Computed values

At the revTPSS level, monoclinic ordered Cs<sub>0.5</sub>Rb<sub>0.5</sub>ReN<sub>2</sub>F<sub>2</sub> (C2) shows a calculated band gap of 1.2 eV.

According to LDA, ZrO2 (P42/nmc) has a calculated band gap of 4.0 eV. When it is measured, the band gap is 5.8 eV (tetragonal).

At the LDA level, a (110)-oriented film of FeN (roughly 9 Å in thickness, outermost Fe sites occupied by Mn) shows a calculated band gap of 0.0 eV.

According to HSE06@PBE, monoclinic Zn<sub>2</sub>Cd<sub>4</sub>Se<sub>3</sub>Te<sub>3</sub> (Cm) has a calculated band gap of 1.1 eV.

At the HSE06 level, cubic RuGe(110) surface (Pm-3m) (slab thickness = 12.9 Å) shows a calculated band gap of 0.0 eV. Experiment gives bulk RuGe (B20 cubic, P213) a band gap of 0.15 eV (ceramic, electrical resistivity).

According to vdW-DF2, orthorhombic C (Fmmm) has a calculated band gap of 0.0 eV. In the lab, C (diamond, Fd-3m) shows a band gap of 5.4 eV (0 K).

According to HSE06@PBE, orthorhombic ordered Ge<sub>0.5</sub>Si<sub>0.5</sub>O<sub>2</sub> (C222<sub>1</sub>) has a calculated band gap of 6.3 eV.

At the r2SCAN level, beta-Sn<sub>3</sub>N<sub>4</sub>(0001) surface (slab thickness = 8.6 Å) shows a calculated band gap of 0.3 eV. In the lab, bulk Sn3N4 (Fd-3m) shows a band gap of 1.6 eV (powder, soft X-ray absorption and emission spectroscopy).